Computed values

When intermetallic AgAuAl in Fmm2 is calculated with EAM (force field), the volume is 17.3 Å³ per atom.
When GaAl4AsSb4 in Imm2 is calculated with PET-OMat-S (machine-learned potential), the volume is 28.8 Å³ per atom.
We ran MACE-MPA-0 (machine-learned potential) on ordered Ca4Mg2.5Zn0.5 in Cmmm and found that its volume is 32.2 Å³ per atom.
When In2Al2Te5S in Cm is calculated with MACE-MPA-0+D3(BJ) (machine-learned potential), the volume is 29.7 Å³ per atom.
Measurements on KFeCl3 (Pnma) find a volume of 23.71 Å³/atom (diffraction). We ran DFT (PBEsol) on KFeCl3 (potassium iron chloride) in C2/m and found that its volume is 26.5 Å³ per atom.
We ran DFT (PBEsol) on Ba4YO5 (barium yttrium oxide) in I4 and found that its volume is 19.0 Å³ per atom.
When Te2PtS6 in C2/m is calculated with HSE06+D3, the volume is 24.4 Å³ per atom.
We ran DFT (PBEsol) on Ta2RuCN2 in Pm and found that its volume is 11.2 Å³ per atom.
We ran DFT (LDA) on ordered Zn0.5Cd0.5Se2 in P21/c and found that its volume is 21.6 Å³ per atom.
We ran SevenNet-l3i5 (machine-learned potential) on SrZnAsF in P4/nmm and found that its volume is 19.7 Å³ per atom.
Experimentally, ZnP2 (P41212) has a volume of 19.99 Å³/atom (diffraction). When ZnP2 in Pna21 is calculated with DFT (PBEsol), the volume is 19.3 Å³ per atom.
When TiNbMo2N4 in P-6m2 is calculated with DFT (PBEsol), the volume is 9.9 Å³ per atom.
We ran MACE-MPA-0+D3(BJ) (machine-learned potential) on HfS2 in R-3m and found that its volume is 22.1 Å³ per atom.
When CdAl4As4S in Cm is calculated with PET-OMAD-S (machine-learned potential), the volume is 23.2 Å³ per atom.
We ran MS2 on intermetallic Pd3In in Pm-3m and found that its volume is 15.7 Å³ per atom.
When TiAlBr5Cl in P1 is calculated with DFT (PBEsol), the volume is 24.4 Å³ per atom.
When Hg3InGa2Te3I3 in P31m is calculated with DFT (LDA), the volume is 31.2 Å³ per atom.
When Mn2IrCo2NiGa2 in P-4m2 is calculated with DFT (r2SCAN), the volume is 12.4 Å³ per atom.
We ran rev-vdW-DF2 on GaAlSe3 (gallium aluminum selenide) in C2/m and found that its volume is 24.7 Å³ per atom.
When Sc2As in P4/nmm is calculated with TPSS, the volume is 19.8 Å³ per atom.
When RbClF in I4/mmm is calculated with SevenNet-l3i5 (machine-learned potential), the volume is 26.2 Å³ per atom.
Experiment gives SiO2 (P3221) a volume of 12.56 Å³/atom (diffraction). When β-cristobalite SiO2 in I-42d is calculated with DFT (PBEsol), the volume is 15.3 Å³ per atom.
We ran DFT (r2SCAN) on BaBiS2F in P4/nmm and found that its volume is 24.9 Å³ per atom.
Experiment gives YAlSi (Cmcm) a volume of 19.57 Å³/atom (diffraction). We ran PET-MAD-S 1.6 (machine-learned potential) on YAlSi (yttrium aluminum silicide) in P-62m and found that its volume is 19.7 Å³ per atom.